{"formula": "ordered CuGa0.5Al0.5Te2", "sg": "I-4", "xc": "hybrid DFT (HSE06)", "calculated band gap [eV]": 1.63, "experiment": "CuGa0.5Al0.5Te2 (alloy, I-42d): band gap 1.42 eV (nanostructure)"}
{"formula": "NaAu3O4", "sg": "P21/c", "xc": "hybrid DFT (HSE06)", "calculated band gap [eV]": 1.24}
{"formula": "TlPb2Se3", "sg": "Immm", "xc": "r2SCAN+rVV10", "calculated band gap [eV]": 0.00}
{"formula": "ScTe2", "sg": "C2/m", "xc": "DFT (r2SCAN)", "remark": "without spin-orbit coupling", "calculated band gap [eV]": 0.00}
{"formula": "chalcopyrite ZnGeAs2", "sg": "I-42d", "xc": "G0W0 with spin-orbit coupling", "calculated band gap [eV]": 1.05, "experiment": "band gap 1.15 eV"}
{"formula": "rock-salt lanthanum antimonide", "sg": "Fm-3m", "xc": "r2SCAN+rVV10", "calculated band gap [eV]": 0.00, "experiment": "band gap 0 eV (NaCl type, a metal, no gap)"}
{"formula": "kyawthuite (bismuth antimonate)", "sg": "C2/c", "xc": "hybrid DFT (HSE06)", "calculated band gap [eV]": 4.27}
{"formula": "tetragonal PbTiO3", "sg": "P4mm", "xc": "hybrid DFT (HSE06)", "calculated band gap [eV]": 2.92}
{"formula": "HgGa4As4S", "sg": "Cm", "xc": "hybrid DFT (HSE06)", "calculated band gap [eV]": 1.07}
{"formula": "BaLu2Te4", "sg": "Pnma", "xc": "DD-r2SCANH with spin-orbit coupling", "calculated band gap [eV]": 1.46}
{"formula": "NaAlPH", "sg": "P3m1", "xc": "hybrid DFT (HSE06)", "calculated band gap [eV]": 3.03}
{"formula": "Mn4H7", "sg": "P63/mmc", "xc": "hybrid DFT (HSE06)", "calculated band gap [eV]": 2.18}
{"formula": "LiCoSbO4", "sg": "Imma", "xc": "DFT (r2SCAN)", "calculated band gap [eV]": 1.38}
{"formula": "ZnBe3Te4", "sg": "I-42m", "xc": "hybrid DFT (HSE06)", "calculated band gap [eV]": 2.76}
{"formula": "Y3Cu2", "sg": "P4/mbm", "xc": "r2SCAN+rVV10", "calculated band gap [eV]": 0.00}
{"formula": "Bi3AsTe6", "sg": "R3m", "xc": "HSE06+D3", "remark": "without spin-orbit coupling", "calculated band gap [eV]": 0.45}
{"formula": "ZnZrNb2O8", "sg": "C2/c", "xc": "hybrid DFT (HSE06)", "calculated band gap [eV]": 5.23}
{"formula": "Sr2CaRh", "sg": "Cmcm", "xc": "DFT (LDA)", "calculated band gap [eV]": 0.00}
{"formula": "GaSiAs", "sg": "Imm2", "xc": "DD-RSH-CAM with spin-orbit coupling", "calculated band gap [eV]": 1.39}
{"formula": "Ga2GeO5", "sg": "Pnnm", "xc": "hybrid DFT (HSE06)", "calculated band gap [eV]": 4.51}
{"formula": "CuGaGeTe4", "sg": "I-4", "xc": "hybrid DFT (HSE06)", "calculated band gap [eV]": 0.87}
{"formula": "Ni2Mn3O8", "sg": "C2/m", "xc": "hybrid DFT (HSE06)", "calculated band gap [eV]": 3.00}
{"formula": "Rb2Sb4S7", "sg": "P-1", "xc": "HSE06+D3", "calculated band gap [eV]": 2.70}
{"formula": "GaS2", "sg": "P-1", "xc": "DFT (r2SCAN)", "calculated band gap [eV]": 1.40}
{"formula": "BeCdGe2As4", "sg": "I-42m", "xc": "hybrid DFT (HSE06)", "calculated band gap [eV]": 0.24}
{"formula": "Ba3AsP2", "sg": "P-62m", "xc": "hybrid DFT (HSE06)", "calculated band gap [eV]": 1.26}
{"formula": "strontium metavanadate", "sg": "Pnma", "xc": "r2SCAN+U", "calculated band gap [eV]": 3.15}
{"formula": "Pb2YSbO6", "sg": "C2/c", "xc": "hybrid DFT (HSE06)", "calculated band gap [eV]": 4.03}
{"formula": "Al5Sb3Te3", "sg": "Pmm2", "xc": "r2SCANh", "calculated band gap [eV]": 1.65}
{"formula": "Zn2TeO5", "sg": "Pna21", "xc": "hybrid DFT (HSE06)", "calculated band gap [eV]": 3.07}
{"formula": "CsYZnTe3", "sg": "Cmcm", "xc": "DFT (r2SCAN)", "calculated band gap [eV]": 1.81}
{"formula": "CdIrF6", "sg": "R-3", "xc": "hybrid DFT (HSE06)", "calculated band gap [eV]": 2.08}